DFT results

According to HSE06 hybrid DFT, LiScO2 in I41/amd has a volume of 10.1 Å³ per atom.
At the HSEsol level, Li₅GaSe₄ in Pm, #6 shows a volume of 19.0 Å³ per atom.
According to DFT (PBE), Ga₂BiSb in I4̄2d, #122 has a volume of 31.7 Å³ per atom.
At the r2SCAN meta-GGA level, Sr₂Bi₃Fe₃O₁₂ in P1, #1 shows a volume of 12.8 Å³ per atom.
According to r2SCAN meta-GGA, YCo₃B in Pm3̄m, #221 has a volume of 12.4 Å³ per atom.
According to DFT (PBE), EuTa2O6 in P-31m has a volume of 14.4 Å³ per atom. As measured, EuTa2O6 (Pmmm) has a volume of 13.02 Å³/atom (diffraction).
At the r2SCAN meta-GGA level, Ho₂Pd₃Sb₂ in Pn3̄m, #224 shows a volume of 21.2 Å³ per atom.
According to r2SCAN meta-GGA, CeCo3B2 in P6/mmm has a volume of 11.0 Å³ per atom. In experiments on it, the volume is 11.23 Å³/atom (diffraction).
According to r2SCAN meta-GGA, YbCuBi in P63mc has a volume of 23.1 Å³ per atom.
According to r2SCAN meta-GGA, WON in P2₁/c, #14 (no spin) has a volume of 10.1 Å³ per atom.
At the r2SCAN meta-GGA level, PbRe₂O₆ in P4/mmm, #123 shows a volume of 12.9 Å³ per atom.
According to r2SCAN meta-GGA, Ni₂CoAlS₄ in Cm, #8 has a volume of 17.8 Å³ per atom.
At the HSEsol level, K₂CaCdAs₂ in Ibam, #72 shows a volume of 29.5 Å³ per atom.
At the r2SCAN+U level, Rb₃MnF₇ in P4/mbm, #127 shows a volume of 17.1 Å³ per atom. As measured, it has a volume of 17.35 Å³/atom (diffraction).
According to DFT (PBE), BiCu2BS4 in Ama2 has a volume of 18.0 Å³ per atom.
At the r2SCAN meta-GGA level, Ru₄Pt₄Sb in I4₁/amd, #141 shows a volume of 15.9 Å³ per atom.